Simulation summary

We ran AM05 on Ge1 O4 Ti1 (P-421m) (on the lattice of SnGeO4) and found that its mean electron mass is 1.67 electron masses. We ran LDA on Al1 Cu3 (P-3m1) (at 2 GPa) and found that its density of states within about 0.2 eV of the Fermi level is 0.265 states/eV per atom and its mean Fermi velocity is 8.193 10⁵ m/s. When ordered W0.5Mo0.5SSe (P-6m2) is calculated with r2SCAN+D3(BJ), the lattice constant a is 3.234 Å, the lattice constant c is 12.69 Å, the density is 7.253 g/cm³, the mean distance to the nearest neighbour is 2.467 Å, the shortest distance from Mo to its first shell of neighbours is 2.416 Å and the longest distance from Mo to its first shell of neighbours is 2.416 Å. When alpha-Mn3O4 is calculated with SevenNet-0 (machine-learned potential) (remark: not the ground state), the volume is 11.9 Å³ per atom. Experimentally, it has a volume of 11.21 Å³/atom (diffraction). When a sheet of VSe2 is calculated with PBE, the ionization potential is 5.60 eV. We ran r2SCAN on an ultrathin sheet of Bi2 Ge1 Te4 and found that its ionization potential is 5.37 eV. When Fe1 Ge2 Hf1 (Immm) is calculated with PBE, the energy of formation is -0.45 eV per atom. We ran PET-OMat-S (machine-learned potential) on As1 B1 Ga5 Sb5 (Pmm2) (remark: without LO-TO splitting) and found that its top optical phonon is 467 cm⁻¹. We ran PBEsol on ilmenite-type LiAsO3 (R-3) (-1.6% biaxial strain in the (0001) plane) (remark: without LO-TO splitting) and found that its top optical phonon is 729 cm⁻¹. We ran PBE+U on Mn3B2TiO8 (Pmc21) and found that its energy of formation is -2.65 eV per atom. When Co1 Hf2 Pt3 Si4 (C222) (on the lattice of Hf2CoNi3Si4) is calculated with LDA, the calculated band gap is 0.00 eV. When TaWMo2S8 (Pmm2) (-1.6% uniaxial strain along [001]) is calculated with PBE+D3(BJ), the longest distance from S to its first shell of neighbours is 2.433 Å and the mean transverse strain is 0.270 %.